ordered CsSr0.5Ca0.5I3 (P2_1/c) / an estimate of Ce³⁺'s light (PBEsol ΔSCF and a learned potential's force constants) / estimated Ce³⁺ Stokes shift: 0.18 eV / estimated PL linewidth of each Ce(III) doublet component at T = 300 K: 161 meV
(11-24) TbNiSiH2 surface (P6_3/mmc), NM calculation / r²SCAN / WF: 3.98 eV
PbMgO3 (R3c) / r²SCAN / calculated density: 7.70 g/cm3 / energy relative to the most stable decomposition products: -11 meV per atom / cohesive energy: 4.40 eV atom⁻¹
NiMoO(PO4)2 (Pnma) / r2SCAN+U / calculated density: 3.53 g/cm3 / energy relative to the most stable decomposition products: 66 meV per atom
(01-15) Ga5Al3SiO14 surface (R3) / r²SCAN / γ_surf: 1.53 J/m2
ScNiIn (Pmma) / r²SCAN / ΔHf: -0.53 eV atom⁻¹
RuGaAl (Fdd2) / HSE06 / calculated band-gap energy: 0.59 eV
Nd2AlN3 (C2/c), neutral vacant nitrogen site, N-rich conditions / r²SCAN / E_f: 3.56 eV
AcPt2As2 (Pnma), (010) surface / r²SCAN / γ_surf: 0.80 J/m2
(001) Ta3Se2 surface (I4/mmm) / r2SCAN+D4 / γ_surf: 0.18 J/m2
RbTmHfSe4 (P-1) / r2SCAN+rVV10 / K0: 31 GPa
BaMgO2 (P3_121) / DD-RSH-CAM with spin-orbit coupling / calculated bandgap difference (lowest direct − fundamental, DD-RSH-CAM): 0.11 eV
FeSi7H6 (P-43m) / HSE06 / calculated Eg^dir: 1.62 eV
BaSrAlTaO6 (P4/nmm) / an optimally tuned hybrid (PBE-based, with a spin-orbit correction) / calculated difference between the minimum direct gap and the fundamental gap with the optimally tuned hybrid functional: 0.00 eV
Mg3P2 (Ia-3) / r2SCAN+rVV10 / ΔHf: -0.81 eV atom⁻¹; vs experimental value: formation enthalpy = -464 kJ/mol, or -0.962 eV/atom (298 K)
Cu8Ta2WS12 (I-42m) / r2SCAN+rVV10 / ΔHf: -0.60 eV atom⁻¹